Simulation summary

Task: estimate the r²SCAN50 result for Be3N2 (P63/mmc, No. 194).
Answer: calculated smallest direct gap 9.315 eV
As measured, Be3N2 (Ia-3) has a band gap of 3.8 eV (film, ellipsometry).

Q: What does r²SCAN-L give for ZrSiO4 (I41/amd, No. 141)?
A: The calculated smallest direct gap is 4.990 eV.